DFT results

PBE+U predicts that GdAuIn4 (space group Cmcm) has an average volume per atom of 25.0 A^3/atom.

GGA-PBEsol predicts that Ga2AsBi (space group P-4m2, no. 115) (at 1 GPa) has an average volume per atom of 21.7 A^3/atom.

PET-OMAD-S (machine-learned potential) gives MoWTaTi (space group Cmm2, no. 35) (+0.8% biaxial strain in the (010) plane) an average volume per atom of 16.1 A^3/atom.

GGA-PBE gives TiO (space group Fm-3m) an average volume per atom of 9.9 A^3/atom. Measurements on TiO (Fm-3m) find a volume of 9.89 Å³/atom (diffraction).

GGA-PBE gives cubic perovskite HfBaS3 an average volume per atom of 25.0 A^3/atom.

revPBE predicts that Au3IrN (space group Pm-3m, no. 221) has an average volume per atom of 16.2 A^3/atom.

GGA-PBE predicts that wurtzite ZnO (space group P63mc) has an average volume per atom of 12.5 A^3/atom. Experiment gives it a volume of 11.90 Å³/atom (298 K, diffraction).

GGA-PBEsol gives Al6Ni5Rh (space group P4/mmm, no. 123) an average volume per atom of 12.0 A^3/atom.

LDA predicts that ZnMgAsBr (space group R3m, no. 160) has an average volume per atom of 26.5 A^3/atom.

PET-OMat-S (machine-learned potential) gives In2SeS (space group Pmn2_1, no. 31) (at 2 GPa) an average volume per atom of 24.7 A^3/atom.

GGA-PBE gives LuYO3 (space group R32, no. 155) (-1% biaxial strain in the (11-20) plane) an average volume per atom of 14.2 A^3/atom.

GGA-PBE predicts that ZnNb2Se6 (space group P42/mnm) (at 8 GPa) has an average volume per atom of 21.8 A^3/atom.

GGA-PBE predicts that SbNb2AsO10 (space group Pm, no. 6) (+3.6% biaxial strain in the (001) plane) has an average volume per atom of 14.3 A^3/atom.

GGA-PBE predicts that Ni2GeSi (space group Pmn2_1, no. 31) (+2% uniaxial strain along [100]) has an average volume per atom of 13.0 A^3/atom.

GGA-PBEsol predicts that Ta2CSi (space group R-3m) has an average volume per atom of 13.8 A^3/atom.

GGA-PBEsol gives MnTiLa2S6 (space group Fm-3m, no. 225) an average volume per atom of 19.4 A^3/atom.

PET-MAD-S 1.6 (machine-learned potential) gives SnCuAg2 (space group P3m1, no. 156) (at 10 GPa) an average volume per atom of 16.4 A^3/atom.

GGA-PBEsol predicts that AlMoTiC (space group P-3m1, no. 164) (+3% biaxial strain in the (0001) plane) has an average volume per atom of 13.8 A^3/atom.

LDA predicts that rock-salt SnSe (space group Fm-3m) has an average volume per atom of 26.2 A^3/atom. In experiments on it, the volume is 27.27 Å³/atom (diffraction).

r²SCAN predicts that NbTaC2 (space group Imm2, no. 44) has an average volume per atom of 11.6 A^3/atom.

PBE+U predicts that Mn2Cr2ZnO8 (space group Cmce, no. 64) has an average volume per atom of 11.6 A^3/atom.

GFN1-xTB (tight binding) predicts that FeTi4S8 (space group C2/m, no. 12) (at 10 GPa) (remark: doubtful: it relaxed to a cell whose proportions differ from the given one's by over 8%) has an average volume per atom of 14.5 A^3/atom. As measured, FeTi4S8 (C2/m) at ambient pressure has a volume of 17.82 Å³/atom (diffraction).

SevenNet-l3i5 (machine-learned potential) gives BaSrHfTiO6 (space group Pmm2) an average volume per atom of 13.8 A^3/atom.

GGA-PBEsol predicts that Ni4Ti4GeSi3 (space group Pm, no. 6) (at 16 GPa) has an average volume per atom of 12.1 A^3/atom.